Computed values

Crystal, Space group, Functional, Volume [Å³ per atom], expt.
dry ice (CO2), -, r²SCAN+rVV10, 13.5, "volume 14.82 Å³/atom (150 K, diffraction)"
Au2PbO5, Cmcm, r²SCAN+rVV10, 13.7, -
GaCuSc2LiH, P4/nmm, r²SCAN, 14.9, -
Nb2ScZnN5, C2/m, r²SCAN, 12.0, -
ScSbS3, P21/m, HSE06+D3, 22.0, -
ZrPrCl7, Pc, r²SCAN+rVV10, 27.8, -
SnPdBa, P21/c, r²SCAN, 29.3, -
CuMg4Mo6N12, P312, PBEsol, 9.9, -